We ran LDA on ScAlO3 (R3m) (+2% uniaxial strain along [11-20]) and found that its computed smallest valence-to-conduction band gap at the same k-point is 4.388 eV.

We ran r²SCAN on tetragonal ordered NaMnP0.5As0.5 (No. 99) (spins alternating (110) planes) (remark: doubtful: it includes the strain energy of another functional's geometry) and found that its E − EFM (FM-initialized reference) is -363.2 meV per Mn atom.

We ran HSE06@PBE on triclinic Ge3Se2S4 (No. 2) and found that its computed smallest valence-to-conduction band gap at the same k-point is 1.173 eV.

We ran PET-MAD-S 1.6 (machine-learned potential) on trigonal ZrSi3C2Ge2 (No. 156) and found that its bulk elastic modulus is 126 GPa.

When Ni3SeO6 (R3) is calculated with r²SCAN (remark: not the ground state; doubtful: the gap is so narrow that the bands may be inverted), the directionally averaged hole effective mass (harmonic mean) is 2.008 m0.

When trigonal W2MoReSe8 (No. 156) (at 2 GPa) is calculated with PBE+D3(BJ), the computed band gap is 0.0 eV.

We ran GGA-PBEsol on a nanosheet of TiSnTe4 and found that its density of states N(E) averaged over approximately EF ± 0.2 eV is 0.467 states/eV per atom.

We ran r²SCAN on orthorhombic ordered AlP0.5As0.25Sb0.25 (No. 25) (-1% biaxial strain in the (010) plane) (remark: without LO-TO splitting) and found that its highest-frequency Γ mode without LO–TO splitting is 414 cm^-1.

When ε-TaN (No. 189) (-1.5% biaxial strain in the (0001) plane) is calculated with PET-OMAD-S (machine-learned potential), the strain energy is 9.854 meV/atom and the avg. in-plane stress (+ = tension) is -9.741 GPa.

We ran TPSS on orthorhombic Ti3N2O3 (No. 63) (at 6 GPa) and found that its computed band gap is 1.6 eV.

When rock-salt VN (Fm-3m) is calculated with GFN1-xTB (tight binding), the GH is 46.58 GPa, the VRH Young's modulus is 127.3 GPa, the C11 is 209.4 GPa, the C12 is 132.9 GPa, the C44 is 53.17 GPa and the Poisson's ratio (Hill) is 0.366. Experimentally, VN (Fm-3m) has a shear modulus of 159 GPa (isotropic average) and a Young's modulus of 357 GPa (NaCl type). Experimentally, VN (Fm-3m) has a C11 of 533 GPa (film, line-focus acoustic microscopy), a C12 of 135 GPa (film, line-focus acoustic microscopy) and a Poisson's ratio of 0.256 (film, VRH average of measured elastic constants). Experimentally, VN (cubic, Fm-3m) has a C44 of 132 GPa (epitaxial single-crystal film on MgO(001), 2.6 um thick, SAW velocity directional variation).

We ran r²SCAN on rhombohedral ordered Sn0.25Si0.75 (No. 160) and found that its computed smallest valence-to-conduction band gap at the same k-point is 0.646 eV.